Calculated properties

| Compound | Symmetry | Case | Method | Volume per atom [Å³ per atom] | expt. |
|---|---|---|---|---|---|
| cesium uranium titanium telluride (CsUTiTe<sub>5</sub>) | Pmma | - | r2SCAN meta-GGA | 35 | - |
| MoS2 | P63mc | - | BEEF-vdW | 19 | MoS2 (R3m): volume = 17.61 Å³/atom (diffraction) |
| MgIn<sub>2</sub>Se<sub>2</sub>Te<sub>2</sub> | C2 | (001) biaxial strain, ε = -1.2% | HSE06 hybrid DFT | 32 | - |
| SrEuHg4Sn4 | P4mm | - | GGA-PBEsol | 28 | - |
| Pd<sub>6</sub>NiSn intermetallic | P4/mmm | - | GGA-PBEsol | 15 | - |
| zirconium zinc carbide (Zr<sub>5</sub>Zn<sub>2</sub>C<sub>3</sub>) | R-3m | - | PET-MAD-S 1.6 (machine-learned potential) | 16 | - |
| CaNb<sub>2</sub>In<sub>4</sub> intermetallic | I4/mmm | - | r2SCAN meta-GGA | 22 | - |
| Ti2Sn3S5Se5 | Cm | +4.5% biaxial strain in the (001) plane | PET-OMat-S+D3(BJ) (machine-learned potential) | 23 | - |